According to DFT (PBEsol), Sc2ZrTe4 (C2/m) has a resistivity ρ at 300 K of 60.5 μΩ cm. At the r²SCAN+rVV10 level, orthorhombic bismuth selenide shows a K_0 of 31 GPa. When Bi2Se3 (R-3m) is measured, the bulk modulus is 32.9 GPa (powder, equation-of-state fit). At the hybrid DFT (HSE06) level, Ba₃GeO₄ (Pmn2₁) shows a theoretical direct gap E_g^dir of 3.50 eV, a mass per unit volume of 5.55 g/cm^3 and an E_hull (compound itself excluded from the hull) of 128 meV atom⁻¹. According to r²SCAN+rVV10, stannite-type HgCu₂SiTe₄ has a mass per unit volume of 6.53 g/cm^3, an E_hull (compound itself excluded from the hull) of 0 meV atom⁻¹ and a cohesive energy (E_coh) of 3.11 eV atom⁻¹. When it is measured, the density is 6.551 g/cm³ (stannite, 300 K, X-ray). At the Boltzmann equation in r²SCAN, with Na's mass set to 6.9 level, β-sodium aluminate (temperature: 300, mass of: Na, mass: 6.9) shows a relative coherence contribution to the lattice thermal conductivity at 300 K (BTE, r2SCAN, one element's mass changed) of 4.00 %, a four-phonon contribution to the total scattering rate of heat-carrying phonons at 300 K with one element's mass modified (BTE, r2SCAN) of 7.0 %, a κ-weighted median phonon MFP at 300 K with mass substitution on one element (Boltzmann transport, r2SCAN meta-GGA) of 46.2 nm, a r2SCAN phonon thermal conductivity in the a direction at 300 K from Boltzmann transport theory with one element's mass artificially altered of 11.59 W m-1 K-1, a b-direction κ_ph at 300 K from the Peierls–Boltzmann equation at the r²SCAN level, with one element assigned a different atomic mass of 14.70 W m-1 K-1 and a κ_L along c at 300 K (r2SCAN BTE, mass of one atomic species changed) of 13.09 W m-1 K-1. According to DFT (r2SCAN), Hg₄GeS₆ (Cc) has a net magnetization of 0.00 μB/atom. At the hybrid DFT (HSE06) level, Ti₃Sr₂O₈ (Cmm2) shows an E_f of -3.23 eV atom⁻¹. At the DFT (r2SCAN) level, the (001) surface of Ba2OTe (P4/nmm) shows a surface energy per unit area of 0.10 J/m². At the the Bethe-Salpeter equation (on r²SCAN's bands, from G0W0's gap) level, AlSmH₆ (R-3m) (remark: 4f levels left out) shows a theoretical first bright exciton energy (based on the G0W0 gap) of 4.38 eV. According to DFT (r2SCAN), Pb2OSe (C2/c) has a net magnetization of 0.00 μB/atom. At the r²SCAN+rVV10 level, the (017) face of In₂Cs₃Sb₂ (Immm) shows a surface energy per unit area of 0.31 J/m². According to DFT (r2SCAN), GaPdY₂ (P2₁/m) has a net magnetization of 0.00 μB/atom.